DFT (PBEsol) gives Al4SiC4 in P63mc (+2% uniaxial strain along [1-100]) a theoretical min. direct gap of 1.608 eV. When unstrained Al4SiC4 (hexagonal wurtzite-type Al4SiC4, P63mc) is measured, the smallest direct gap is 3.2 eV (phase modulated spectroscopic ellipsometry).

GW (G₀W₀@HSE06) gives the lithium hafnium fluoride Li$_2$HfF$_6$ in #162 a theoretical min. direct gap of 12.57 eV.

HSE06+D3(BJ) predicts that Ga$_8$Se$_7$Te in #156 (+1.5% [11-20] uniaxial strain) has a theoretical min. direct gap of 1.366 eV.

GW (G₀W₀@HSE06) predicts that CsHO in #36 (with the lattice vectors of RbHO) has a theoretical min. direct gap of 6.359 eV.

DFT (r2SCAN) gives T-NbO$_4$Y (uniaxial ε_[001] = +1.5%, ε$_⊥$ = 0) a theoretical min. direct gap of 4.537 eV. When unstrained NbO4Y (monoclinic fergusonite, C2/c) is measured, the band gap is 4.55 eV (powder, UV-vis diffuse reflectance).

evGW@r²SCAN gives the lanthanum aluminum telluride LaAlTe$_2$ in #6 (uniaxial ε_[001] = -3.6%, ε$_⊥$ = 0) a theoretical min. direct gap of 0.840 eV.

HSE06+D3(BJ) gives HgF2 in Fm-3m a theoretical min. direct gap of 2.859 eV.

mTASK predicts that B-type O$_3$Y$_2$ (+1.5% [100] uniaxial strain) has a theoretical min. direct gap of 6.257 eV. Experiment gives unstrained O3Y2 (Ia-3) an optical gap of 5.61 eV (polycrystal, Tauc analysis of the UV absorption edge).

hybrid DFT (HSE06) gives Al$_3$As$_4$Ga$_5$Sb$_4$ in #38 (+3% [100] uniaxial strain) a theoretical min. direct gap of 0.762 eV.

DFT (PBEsol) gives RbLiTeI6 in P312 a theoretical min. direct gap of 2.008 eV.

SG4 gives CdHgZn2Te4 in P-42m a theoretical min. direct gap of 0.472 eV.

DD-r²SCANH gives Te2SeSO8 in Cm, monoclinic a theoretical min. direct gap of 5.271 eV.

hybrid DFT (HSE06) gives WAlO4 in C2/m (+1.5% shear strain between [100] and [010]) a theoretical min. direct gap of 2.393 eV, an elastic strain energy of 1.080 meV atom⁻¹ and a stress in shear of 2.334 GPa.

TASK predicts that MgZnTe2 in P-4m2 (-0.75% biaxial strain in the (001) plane) has a theoretical min. direct gap of 3.194 eV.

DFT (LDA) gives monoclinic Ag$_2$CO$_3$ (external pressure of 5 GPa) a theoretical min. direct gap of 1.242 eV.

DFT (LDA) predicts that the calcium tin oxide CaSnO$_2$ in #59 has a theoretical min. direct gap of 0.783 eV.

DD-r²SCANH gives the cesium cadmium zirconium oxide Cs$_2$CdZrO$_4$ in #82 a theoretical min. direct gap of 6.159 eV.

GW (G₀W₀@HSE06) gives the zirconium titanium platinum sulfide ZrTiPtS$_6$ in #156 a theoretical min. direct gap of 1.326 eV.

hybrid DFT (HSE06) gives the strontium calcium zirconium nitride SrCaZr$_2$N$_4$ in #99 (with the lattice vectors of SrCaTi$_2$N$_4$) a theoretical min. direct gap of 2.156 eV.

hybrid DFT (HSE06) predicts that As$_2$Ge$_2$Te$_5$ in #164 (-1.5% [11-20] uniaxial strain) has a theoretical min. direct gap of 0.585 eV.

DFT (PBEsol) predicts that the indium gallium aluminum phosphide InGaAlP$_3$ in #186 has a theoretical min. direct gap of 1.010 eV.

DFT (r2SCAN) gives the potassium sodium cadmium sulfide KNaCdS$_2$ in #13 a theoretical min. direct gap of 2.235 eV.

evGW0@r²SCAN gives the indium aluminum nitride InAlN$_2$ in #160 (+3% biaxial strain parallel to (10-10)) a theoretical min. direct gap of 1.552 eV. In the lab, Al0.5In0.5N (alloy, wurtzite, P63mc) shows an optical gap of 2.56 eV (film, sputtered on sapphire, degenerate n-type 10^20-10^21 cm-3, Burstein-Moss shifted).

r²SCAN+D4 gives N in #71 (external pressure of 1.5 GPa) a theoretical min. direct gap of 7.600 eV. In experiments on N2 (Pa-3), the optical gap is 8.5 eV (film, 6 K, VUV absorption).

DFT (PBEsol) gives w-BN in P63mc (-3% uniaxial strain along [11-20]) a theoretical min. direct gap of 7.924 eV. Experiment gives BN (hexagonal (layered), P63/mmc) a smallest direct gap of 6.42 eV (film, 300 K, photocurrent excitation spectroscopy).

hybrid DFT (HSE06) predicts that Al$_4$BGaP$_6$ in #8 has a theoretical min. direct gap of 1.877 eV.

HISS+SOC predicts that delta-Sb$_2$Te (+3% biaxial strain parallel to (0001)) (remark: doubtful) has a theoretical min. direct gap of 0.374 eV.

hybrid DFT (HSE06) predicts that Hf$_2$O$_8$SiSn in #12 (with the lattice vectors of SnGe$_2$SiO$_8$) has a theoretical min. direct gap of 4.648 eV.

PBE0 predicts that GeSb2Se4 in R-3m has a theoretical min. direct gap of 0.976 eV.

HISS predicts that Ag2HgSnSe4 in I-42m has a theoretical min. direct gap of 0.837 eV and a harmonic average of the effective mass of holes over crystal directions of 0.218 m0.

hybrid DFT (HSE06) gives O$_6$SiSn$_2$Zr in #146 a theoretical min. direct gap of 3.893 eV and a harmonic average of the effective mass of holes over crystal directions of 0.458 m0.

hybrid DFT (HSE06) predicts that AlB$_2$InN$_4$ in #82 has a theoretical min. direct gap of 4.364 eV.